PBE0 run on Cs2Mn3Te4 (Ibam), As substituting for Te, 1 in 16 (remark: not the ground state; doubtful) finished: computed largest spacing between adjacent energy levels near the Fermi level = 1.350 eV, computed energy of the lowest unoccupied state relative to the highest occupied state = 1.350 eV
r²SCAN+rVV10 run on Ga4AlSb5 (I-4m2), Ge substituting for Sb (site 1 of 3), 1 in 15 finished: computed largest spacing between adjacent energy levels near the Fermi level = 0.640 eV, computed energy of the lowest unoccupied state relative to the highest occupied state = 0.000 eV [experiment: Al0.2Ga0.8Sb (alloy, F-43m): band gap = 0.94 eV (300 K, cast ingot, p-type 8.6e17 to 2.8e18 cm-3, optical)]
LC-ωPBE run on Li2TiTeO6 (R3) finished: computed largest spacing between adjacent energy levels near the Fermi level = 9.507 eV, computed energy of the lowest unoccupied state relative to the highest occupied state = 9.507 eV [experiment: Li2TiTeO6 (Pnn2): band gap = 3.67 eV]
HSE06 run on MgCd₂ZnO₄ (P2/m), neutral Cd-on-Mg antisite (CdMg), cell size N_atoms = 32 finished: computed largest spacing between adjacent energy levels near the Fermi level = 1.847 eV, computed energy of the lowest unoccupied state relative to the highest occupied state = 1.847 eV
MN15 run on CdSn₄Se₅ (I4), neutral Se vacancy (VSe) (next to 1 Cd and 5 Sn), cell size N_atoms = 30 (remark: doubtful) finished: computed largest spacing between adjacent energy levels near the Fermi level = 1.605 eV, computed energy of the lowest unoccupied state relative to the highest occupied state = 1.605 eV
HSE06 run on Sr2SnO4 (P42/ncm), H substituting for O (site 3 of 3), 1 in 16 finished: computed largest spacing between adjacent energy levels near the Fermi level = 3.388 eV, computed energy of the lowest unoccupied state relative to the highest occupied state = 0.000 eV [experiment: undoped Sr2SnO4 (Cmce): optical gap = 4.6 eV (roughly, at an unstated temperature, by optical absorption)]
mBEEF run on Ba₂Zn₂AsSbF₂ (P4mm), neutral Sb vacancy (VSb), cell size N_atoms = 32 finished: computed largest spacing between adjacent energy levels near the Fermi level = 0.301 eV, computed energy of the lowest unoccupied state relative to the highest occupied state = 0.000 eV
HLE17 run on Ca₂BiSbO₆ (R3̄), Sb-site As (AsSb), site fraction 1/4 finished: computed largest spacing between adjacent energy levels near the Fermi level = 2.495 eV, computed energy of the lowest unoccupied state relative to the highest occupied state = 2.495 eV
DD-r²SCANH run on wurtzite-derived magnesium germanium nitride finished: computed largest spacing between adjacent energy levels near the Fermi level = 4.960 eV, computed energy of the lowest unoccupied state relative to the highest occupied state = 4.960 eV [experiment: MgGeN2 (Pna21): band gap = 4.28 eV (film, optical transmittance)]
DSH run on AIS (AgInS₂) (R3m), neutral S vacancy (VS) (6-fold site), cell size N_atoms = 28 finished: computed largest spacing between adjacent energy levels near the Fermi level = 1.585 eV, computed energy of the lowest unoccupied state relative to the highest occupied state = 1.585 eV [experiment: undoped AgInS2 (tetragonal chalcopyrite, I-42d): band gap = 1.87 eV]
GW (G₀W₀@r²SCAN) run on Zn₇SSe₆ (Imm2) finished: computed largest spacing between adjacent energy levels near the Fermi level = 2.726 eV, computed energy of the lowest unoccupied state relative to the highest occupied state = 2.726 eV
HSE06 run on Ag₂SiS₃ (P2₁/c), S-site Sb (SbS) (site 3 of 3), site fraction 1/12 finished: computed largest spacing between adjacent energy levels near the Fermi level = 1.154 eV, computed energy of the lowest unoccupied state relative to the highest occupied state = 0.804 eV, cell spin magnetic moment = 1 Bohr magnetons, highest spin magnetic moment among all atomic sites = 0.230 Bohr magnetons